Calculated properties

We ran GGA-PBEsol on cubic NZr (+2.25% shear strain between [110] and [001]) and found that its electronic density of states near the Fermi level (within about 0.2 eV) is 0.325 states/eV per atom, its average electron speed at the Fermi level is 10.20 10⁵ m/s, its ħω_p (directional average) is 8.833 eV, its product of resistivity and electron mean free path, averaged over directions is 6.687 10⁻¹⁶ Ω m², its strain energy per atom is 2.410 meV atom⁻¹ and its shear stress is 2.866 GPa. Measurements on NZr (Fm-3m) find a plasma energy of 8.08 eV (film, Drude-Lorentz fit to a published dielectric function).